Zr4In2BO [#164]
functional: LDA
N(EF): 0.429 states/eV per atom

Ba2ZrTaO6 [P4/mmm], -1% uniaxial strain along [100]
functional: GGA-PBE
volume per atom: 14.5 Å³/atom

Sn4S5Se3 [Cm], -1.2% uniaxial strain along [010]
functional: GGA-PBEsol
longest Se–neighbour distance in the first coordination sphere: 2.694 Å
mean transverse strain ε_trans: 0.261 %

Ti3V2N5 [#71], ε = -1.5% along [100], all other strain components zero
functional: r²SCAN
⟨dNN⟩: 2.068 Å
minimum distance from V to its nearest neighbors: 2.067 Å
longest V–neighbour distance in the first coordination sphere: 2.094 Å

Ga3AsSb2 [#156], +3% (0001) biaxial strain, out-of-plane dimension fixed
functional: LDA
density of states within about 0.2 eV of the Fermi energy: 0.044 states/eV per atom
strain energy per atom: 19.58 meV/atom
average in-plane stress (tensile positive): 3.891 GPa

ReWS3Se [#156]
functional: PBE+D3(BJ)
ρ: 8.540 g/cm3
⟨dNN⟩: 2.421 Å
unit cell dimension a: 3.137 Å
cell parameter along the c axis: 12.44 Å
Re-site bond length averaged over the 6 nearest neighbours: 2.475 Å

MgScLuO4 [I4mm]
functional: GGA-PBEsol
min. optical phonon freq. at Γ (imag. as negative): -210.6 1/cm
mean electronic dielectric constant ε∞: 4.943

RbMnSO4 [#14]
functional: PBE+U
highest spin magnetic moment among all atomic sites: 4.690 μB

FeSe [#194], ε_[1-100] = -0.75%, uniaxial
functional: GGA-PBEsol
unit cell dimension a: 3.711 Å
cell parameter along the c axis: 4.910 Å
ρ: 7.606 g/cm3
⟨dNN⟩: 2.461 Å
minimum distance from Fe to its nearest neighbors: 2.455 Å
longest Fe–neighbour distance in the first coordination sphere: 2.478 Å
measured: unstrained FeSe (NiAs type, P63/mmc): a = 3.61, c = 5.87 Å (composition may deviate from nominal); unstrained FeSe (hexagonal, P63/mmc): density = 6.7 g/cm³ (298 K)

WSSe [#164], +1.2% (0001) biaxial strain
functional: HSE06@PBE
calculated band gap: 1.15 eV
measured: WSSe (P3m1): optical gap = 1.9 eV (film, 1 layer, 0 K, photoluminescence)

V2Al [#136], -1.2% (001) biaxial strain
functional: PET-OMat-S (machine-learned potential)
volume per atom: 13.9 Å³/atom

NbN [#194], lattice parameters set to HfN values
functional: PET-MAD-S 1.6 (machine-learned potential)
min. optical phonon freq. at Γ (imag. as negative): 138.7 1/cm